How well do first-principles methods describe zinc-blende GaAs?

### Grüneisen parameter at 300 K
| source | value | notes |
|---|---|---|
| r2SCAN, quasi-harmonic to first order | 0.816 | calculated |
| GGA-PBEsol | 0.747 | calculated |
| PBEsol, quasi-harmonic to first order | 0.76 | calculated |
| PET-OMAD-S (machine-learned potential) | 0.713 | calculated |
| r²SCAN | 0.811 | calculated |
| lab | 0.75 | high-temperature value, thermal expansion |
| lab | 0.72 | 298 K |

### Shear modulus
| source | value | notes |
|---|---|---|
| GGA-PBEsol | 43.01 GPa | calculated |
| AM05 | 43.83 GPa | calculated |
| r²SCAN | 47.68 GPa | calculated |
| HSE | 47.6 GPa | calculated |
| bond-order (force field) | 40.84 GPa | calculated |
| revTPSS | 42.3 GPa | calculated |
| PBE0 | 48.2 GPa | calculated |
| BEEF-vdW | 39.2 GPa | calculated |
| GGA-PBE | 40.3 GPa | calculated |
| LDA | 45.8 GPa | calculated |
| CHGNet 0.3.0 (machine-learned potential) | 7 GPa | calculated |
| PBE+D4 | 42.85 GPa | calculated |
| vdW-DF2 | 32.9 GPa | calculated |
| RPBE | 40.34 GPa | calculated |
| lab | 48.7 GPa | - |
| lab | 46.6 GPa | - |
| lab | 47 GPa | polycrystal, 298 K |

### LO phonon
| source | value | notes |
|---|---|---|
| GGA-PBEsol | 280 cm⁻¹ | calculated |
| PBE+D3 | 281 cm⁻¹ | calculated |
| r2SCAN0 | 300 cm⁻¹ | calculated |
| HSE06+D3 | 303 cm⁻¹ | calculated |
| HSE | 291 cm⁻¹ | calculated |
| r2SCANh | 292 cm⁻¹ | calculated |
| PBE0 | 293 cm⁻¹ | calculated |
| LDA | 286 cm⁻¹ | calculated |
| r²SCAN | 287 cm⁻¹ | calculated |
| r2SCAN+D4 | 291 cm⁻¹ | calculated |
| revPBE+D3 | 288 cm⁻¹ | calculated |
| r2SCAN+D3 | 291 cm⁻¹ | calculated |
| HSEsol | 297 cm⁻¹ | calculated |
| r2SCAN+rVV10 | 290 cm⁻¹ | calculated |
| lab | 36 meV, or 290 cm⁻¹ | approximate value |
| lab | 292 cm⁻¹ | cubic |
| lab | 35.4 meV, or 286 cm⁻¹ | zincblende |
| lab | 292.1 cm⁻¹ | - |

### Density
| source | value | notes |
|---|---|---|
| r2SCANh | 5.31 g/cm³ | calculated |
| r²SCAN | 5.28 g/cm³ | calculated |
| GGA-PBE | 5.059 g/cm³ | calculated |
| HSE06+D3 | 5.44 g/cm³ | calculated |
| HSE | 5.24 g/cm³ | calculated |
| HSEsol | 5.39 g/cm³ | calculated |
| SCAN | 5.3 g/cm³ | calculated |
| GGA-PBEsol | 5.294 g/cm³ | calculated |
| LDA | 5.433 g/cm³ | calculated |
| optB86b-vdW | 5.18 g/cm³ | calculated |
| r2SCAN+rVV10 | 5.34 g/cm³ | calculated |
| lab | 5.32 g/cm³ | cubic, 298 K |
| lab | 5.317 g/cm³ | zinc-blende, X-ray density from lattice constant |
| lab | 5.35 g/cm³ | cubic |
| lab | 5.3 g/cm³ | zincblende, 300 K |

### Lattice constant a
| source | value | notes |
|---|---|---|
| PBE0 | 5.676 Å | calculated |
| GGA-PBEsol | 5.662 Å | calculated |
| GGA-PBE | 5.748 Å | calculated |
| MS2 | 5.657 Å | calculated |
| r2SCANh | 5.656 Å | calculated |
| revPBE | 5.788 Å | calculated |
| LDA | 5.611 Å | calculated |
| LAK | 5.758 Å | calculated |
| HSE | 5.683 Å | calculated |
| OFR2 | 5.647 Å | calculated |
| optB88-vdW | 5.735 Å | calculated |
| r2SCAN0 | 5.641 Å | calculated |
| HSEsol | 5.629 Å | calculated |
| r²SCAN | 5.667 Å | calculated |
| lab | 5.65 Å | 300 K |
| lab | 5.653 Å | zincblende, 300 K |
| lab | 5.653 Å | 300 K |

### Hole mobility at 300 K
| source | value | notes |
|---|---|---|
| PBEsol on HSE06 bands with spin–orbit coupling | 402.3 cm²/(V s) | calculated |
| lab | 400 cm²/(V s) | low field |
| lab | 420 cm²/(V s) | zincblende, 300 K, Hall mobility, highest reported value |
| lab | 450 cm²/(V s) | 295 K, Hall mobility |
| lab | 380 cm²/(V s) | - |